Simulation summary

| Formula | Space group | Case | Theory | Volume [Å³ per atom] | lab value |
|---|---|---|---|---|---|
| beta-titanium tribromide | - | (0001) in-plane biaxial strain of +3.6% | PBE+D3(BJ) | 29 | unstrained TiBr3 (R-3): volume = 28.21 Å³/atom (diffraction) |
| SiGa | I-4m2 | - | DFT-LDA | 16 | - |
| PbZrO2Br2 | P4mm | - | PBE+rVV10L | 21 | - |
| Mn2Cu3 | C2/m | - | MACE-MPA-0 (machine-learned potential) | 13 | - |